Simulation summary

ordered ZnSn0.5Si0.25Ge0.25N2 (P1) | r2SCAN meta-GGA | density: 6.099 g/cm³ | mean distance to the nearest neighbour: 1.894 Å | lattice constant a: 5.297 Å | lattice constant b: 5.604 Å | lattice constant c: 6.529 Å | mean distance from Ge to its 4 nearest neighbours: 1.862 Å
Tl3AsSe2S (Cm) | r2SCAN meta-GGA | density: 7.092 g/cm³ | mean distance to the nearest neighbour: 2.647 Å | lattice constant a: 7.544 Å | lattice constant b: 9.886 Å | lattice constant c: 6.243 Å | β of the conventional cell: 118.0 °
AlGaO3 (R-3) | DFT (PBE) | density: 4.753 g/cm³ | mean distance to the nearest neighbour: 1.893 Å | lattice constant a: 4.965 Å | lattice constant c: 14.21 Å | mean distance from Al to its 6 nearest neighbours: 1.944 Å | mean distance from Ga to its 6 nearest neighbours: 2.021 Å
ordered PbSe0.75S0.25 (Pm-3m) | DFT (PBE) | density: 7.751 g/cm³ | mean distance to the nearest neighbour: 3.086 Å | lattice constant a: 6.173 Å | mean distance from Se to its 6 nearest neighbours: 3.086 Å | mean distance from S to its 6 nearest neighbours: 3.086 Å
ordered K0.25Rb0.75CdCl3 (Im-3m) | DFT (PBE) | density: 3.335 g/cm³ | mean distance to the nearest neighbour: 2.848 Å | lattice constant a: 10.52 Å | mean distance from Rb to its 12 nearest neighbours: 3.726 Å | mean distance from K to its 12 nearest neighbours: 3.704 Å
ordered In0.2Ga0.8Sb (Cm) | DFT (PBEsol) | density: 5.580 g/cm³ | mean distance to the nearest neighbour: 2.659 Å | mean distance from Ga to its 4 nearest neighbours: 2.666 Å
Mo2CrWB16 (P-1) | DFT (PBEsol) | density: 6.114 g/cm³ | mean distance to the nearest neighbour: 1.847 Å | lattice constant a: 4.033 Å | lattice constant b: 5.773 Å | lattice constant c: 8.020 Å | mean distance from Cr to its 12 nearest neighbours: 2.211 Å
ordered In0.375Ga0.375Al0.25As (Pm) | DFT (PBEsol) | density: 5.074 g/cm³ | mean distance to the nearest neighbour: 2.483 Å | lattice constant a: 7.111 Å | lattice constant b: 4.105 Å | lattice constant c: 13.53 Å | β of the conventional cell: 90.03 °
Lu2VAsO8 (I-4m2) | DFT (PBEsol) | density: 6.636 g/cm³ | mean distance to the nearest neighbour: 1.791 Å | lattice constant a: 6.981 Å | lattice constant c: 6.201 Å | mean distance from As to its 4 nearest neighbours: 1.696 Å | mean distance from V to its 4 nearest neighbours: 1.706 Å
PbCaTi2O6 (I-42m) | DFT (PBE) | density: 6.070 g/cm³ | mean distance to the nearest neighbour: 2.093 Å | lattice constant a: 5.503 Å | lattice constant c: 7.932 Å | mean distance from Ti to its 6 nearest neighbours: 1.980 Å
ordered Sn0.5Ge0.5PbSe2 (P4/mmm) | DFT (PBEsol) | density: 7.240 g/cm³ | mean distance to the nearest neighbour: 2.978 Å | lattice constant a: 5.957 Å | lattice constant c: 5.956 Å | mean distance from Pb to its 6 nearest neighbours: 2.978 Å | mean distance from Ge to its 6 nearest neighbours: 2.978 Å
ordered Al0.75Ga0.25Sb (P-43m) | DFT (PBE) | density: 4.410 g/cm³ | mean distance to the nearest neighbour: 2.691 Å | lattice constant a: 6.216 Å | mean distance from Ga to its 4 nearest neighbours: 2.693 Å | mean distance from Al to its 4 nearest neighbours: 2.691 Å
L12 Ag3Au | DFT (PBE) | density: 12.15 g/cm³ | mean distance to the nearest neighbour: 2.930 Å | lattice constant a: 4.144 Å | mean distance from Ag to its 12 nearest neighbours: 2.930 Å | mean distance from Au to its 12 nearest neighbours: 2.930 Å
Ta3Nb2VN6 (P-6) | DFT (PBE) | density: 10.67 g/cm³ | mean distance to the nearest neighbour: 2.074 Å | lattice constant a: 5.191 Å | lattice constant c: 5.758 Å | mean distance from Nb to its 6 nearest neighbours: 2.152 Å | mean distance from V to its 6 nearest neighbours: 2.130 Å
Sb2AsPO8 (Pm) | PBE+D3(BJ) | density: 4.626 g/cm³ | mean distance to the nearest neighbour: 1.699 Å | lattice constant a: 4.753 Å | lattice constant b: 6.960 Å | lattice constant c: 5.207 Å | β of the conventional cell: 95.75 °
AlInP2 (P-4m2) | r2SCAN meta-GGA | density: 3.694 g/cm³ | mean distance to the nearest neighbour: 2.424 Å | mean distance from Al to its 4 nearest neighbours: 2.387 Å | mean distance from In to its 4 nearest neighbours: 2.536 Å
ordered Cd0.75Zn0.25Se (P-43m) | DFT (PBE) | density: 5.308 g/cm³ | mean distance to the nearest neighbour: 2.570 Å | lattice constant a: 6.080 Å | mean distance from Se to its 4 nearest neighbours: 2.635 Å
CuAu-ordered GaAs0.5P0.5 | DFT (PBE) | density: 4.582 g/cm³ | mean distance to the nearest neighbour: 2.420 Å | mean distance from P to its 4 nearest neighbours: 2.405 Å | mean distance from As to its 4 nearest neighbours: 2.465 Å
ordered Cd0.75Hg0.25Te (Pm-3m) | DFT-LDA | density: 8.264 g/cm³ | mean distance to the nearest neighbour: 2.975 Å | lattice constant a: 5.950 Å | mean distance from Cd to its 6 nearest neighbours: 2.975 Å | mean distance from Hg to its 6 nearest neighbours: 2.975 Å
ordered Zr0.5Ti0.5O2 (I41/a) | DFT (PBEsol) | density: 5.288 g/cm³ | mean distance to the nearest neighbour: 1.895 Å | lattice constant a: 4.950 Å | lattice constant c: 10.41 Å | mean distance from Ti to its 4 nearest neighbours: 1.846 Å; vs lab value: Zr0.5Ti0.5O2 (orthorhombic, Pbcn): density = 5.15 g/cm³ (theoretical density from unit cell)
ordered Na0.75Li0.25Br0.5Cl0.5 (Cmm2) | DFT (PBE) | density: 2.090 g/cm³ | mean distance to the nearest neighbour: 2.577 Å | lattice constant a: 8.745 Å | lattice constant b: 8.963 Å | lattice constant c: 6.216 Å | mean distance from Br to its 4 nearest neighbours: 2.776 Å
Mg2AlInP2O10 (P21) | DFT (PBEsol) | density: 3.222 g/cm³ | mean distance to the nearest neighbour: 1.667 Å | lattice constant a: 5.604 Å | lattice constant b: 10.65 Å | lattice constant c: 7.201 Å | β of the conventional cell: 98.52 °
BaPbAlTaO6 (F-43m) | DFT (PBEsol) | density: 8.739 g/cm³ | mean distance to the nearest neighbour: 2.123 Å | lattice constant a: 7.899 Å | mean distance from Ba to its 12 nearest neighbours: 2.793 Å | mean distance from Pb to its 12 nearest neighbours: 2.793 Å
ordered Cs1.5K0.5PtC2 (P3m1) | DFT (PBE) | density: 5.032 g/cm³ | mean distance to the nearest neighbour: 2.228 Å | lattice constant a: 5.638 Å | lattice constant c: 10.50 Å | mean distance from Cs to its 15 nearest neighbours: 3.796 Å | mean distance from K to its 15 nearest neighbours: 3.790 Å
RhCu2Ag (P2/m) | DFT (PBEsol) | density: 10.50 g/cm³ | mean distance to the nearest neighbour: 2.632 Å | lattice constant a: 4.546 Å | lattice constant b: 2.654 Å | lattice constant c: 4.725 Å | β of the conventional cell: 110.4 °
K3TlCl4 (Pm-3m) | DFT (PBE) | density: 2.909 g/cm³ | mean distance to the nearest neighbour: 3.210 Å | lattice constant a: 6.420 Å | mean distance from K to its 6 nearest neighbours: 3.210 Å | mean distance from Tl to its 6 nearest neighbours: 3.210 Å
ordered YGa1.5Al1.5N4 (Pm) | DFT (PBEsol) | density: 4.814 g/cm³ | mean distance to the nearest neighbour: 1.950 Å | lattice constant a: 7.778 Å | lattice constant b: 3.284 Å | lattice constant c: 7.842 Å | β of the conventional cell: 93.14 °
CdCO3 (Pnma) | r2SCAN meta-GGA | density: 4.803 g/cm³ | mean distance to the nearest neighbour: 1.493 Å | lattice constant a: 6.469 Å | lattice constant b: 8.161 Å | lattice constant c: 4.517 Å | mean distance from Cd to its 6 nearest neighbours: 2.310 Å; vs lab value: CdCO3 (hexagonal, R-3c): density = 5.026 g/cm³
ordered Ba0.5Sr0.5Pb3 (Fm-3m) | r2SCAN meta-GGA | density: 9.425 g/cm³ | mean distance to the nearest neighbour: 3.576 Å | lattice constant a: 10.11 Å | mean distance from Sr to its 12 nearest neighbours: 3.576 Å | mean distance from Ba to its 12 nearest neighbours: 3.576 Å
FeCo4Pd (Cm) | DFT (PBEsol) | density: 9.732 g/cm³ | mean distance to the nearest neighbour: 2.445 Å | lattice constant a: 9.277 Å | lattice constant b: 2.543 Å | lattice constant c: 5.967 Å | β of the conventional cell: 105.2 °
Zn3CdHg2S6 (P1) | r2SCAN meta-GGA | density: 5.553 g/cm³ | mean distance to the nearest neighbour: 2.388 Å | lattice constant a: 6.529 Å | lattice constant b: 6.904 Å | lattice constant c: 6.909 Å | mean distance from Hg to its 4 nearest neighbours: 2.571 Å
cubic SrSi2 | DFT (PBE) | density: 3.386 g/cm³ | mean distance to the nearest neighbour: 2.689 Å | lattice constant a: 6.558 Å | mean distance from Sr to its 8 nearest neighbours: 3.295 Å; vs lab value: density = 3.35 g/cm³ (cubic), a = 6.515 Å (diffraction)